[r²SCAN] Ni1 Pd1 (space group P-6m2) (remark: doubtful): ⟨v_F⟩ = 2.385 10⁵ m/s
[r²SCAN] AlGaPN (space group Pm): calculated minimum direct band gap = 0.626 eV
[LDA] Bi1 Cu1 Mn2 Se4 (space group Cm): magnetic moment = 0.0 Bohr magnetons per atom
[PBE+D3(BJ)] CuC5N3H4S (space group P21), at 4 GPa: calculated E_g = 1.2 eV
[rigid-ion Morse (force field)] Ge1 O4 Sn1 (space group Cmmm): compression modulus = 247 GPa
[r²SCAN] stannite Cu2HgSnSe4 (space group I-42m), +1.5% shear strain between [100] and [001]: strain energy = 0.505 meV atom⁻¹, shear component of the stress tensor = 0.443 GPa
[GGA-PBE] Au1 In3 (space group P4/mmm): (ρλ)_avg over directions = 9.366 10⁻¹⁶ Ω m², in-plane ρ_0 × λ (⊥ c) = 8.893 10⁻¹⁶ Ω m², (ρλ)_c = 10.48 10⁻¹⁶ Ω m², ν_VRH = 0.430, isotropic aggregate V_P = 2.224 km/s, v_t (polycrystal) = 0.781 km/s
[WC] NaCl-type MgSe: cell volume per atom = 20 Å3/atom
[GGA-PBE] Nb1 Ru1 (space group P4/mmm), +1.2% uniaxial strain along [110]: cell volume per atom = 16 Å3/atom; vs experimental value: unstrained Nb1 Ru1 (P4/mmm): volume = 15.88 Å³/atom (diffraction)
[PET-OMat-S (machine-learned potential)] Te-I: compression modulus = 24 GPa; vs experimental value: bulk modulus = 19 GPa
[SevenNet-0 (machine-learned potential)] N1 Si1 V1 W1 (space group Pmm2): cell volume per atom = 13 Å3/atom
[GGA-PBEsol] Hf1 O8 Ti1 Zr2 (space group C222), -1% biaxial strain in the (001) plane: a = 5.504 Å, cell parameter along the b axis = 10.29 Å, c = 5.635 Å, crystal density = 5.588 g/cm3, avg. NN distance r_NN = 2.002 Å, minimum first-shell coordination distance d_min of Ti = 1.956 Å
[PBE+D3(BJ)] Mo3 S8 Ta1 (space group P-6m2): formation energy from the elements = -1.0 eV per atom
[PET-MAD-S 1.6+D3(BJ) (machine-learned potential)] In5P4As (space group I-4m2), +0.75% biaxial strain in the (001) plane: cell volume per atom = 26 Å3/atom
[GGA-PBEsol] C1 Hg2 Sr2 Te1 (space group P-6): density of states within about 0.4 eV of the Fermi energy = 0.292 states/eV per atom
[GGA-PBEsol] As1 Nb2 P1 (space group Cm): minimum first-shell coordination distance d_min of As = 2.581 Å, maximum first-shell As–neighbour separation r_max = 2.614 Å
[GGA-PBE] F3 La2 N3 Y2 (space group Pm), +0.8% uniaxial strain along [001]: electron effective mass m* = 0.59 m₀
[GGA-PBE] In4Te2SeS (space group Cm): directional harmonic mean hole mass ⟨1/m_h*⟩⁻¹ = 0.311 m₀
[PET-OMAD-S (machine-learned potential)] Hg3 Se1 Te2 (space group P3m1): cell volume per atom = 33 Å3/atom
[LDA+U] Ag6 Cu1 Li1 O4 (space group C2) (remark: doubtful: the cell's symmetry or starting geometry may have kept it from a lower structure): electron effective mass m* = 0.57 m₀
[LDA] SbI3, sheet, +1.6% biaxial strain in its plane: strain energy = 1.680 meV atom⁻¹, average in-plane stress (tensile positive) = 0.303 N/m
[GGA-PBEsol] C3 Pb1 Si2 (space group P63mc), +3% biaxial strain in the (11-20) plane, other dimensions held (remark: doubtful: the gap is so narrow that the bands may be inverted): directional harmonic mean hole mass ⟨1/m_h*⟩⁻¹ = 0.389 m₀
[GW (G0W0 from PBEsol)] Al1 B2 N3 (space group Cmc21): calculated E_g = 6.0 eV
[PET-OMat-S (machine-learned potential)] MnCo3 (space group Pm-3m): isotropic aggregate V_P = 5.683 km/s, v_t (polycrystal) = 3.929 km/s, elastic Debye temperature θ_D = 584.1 K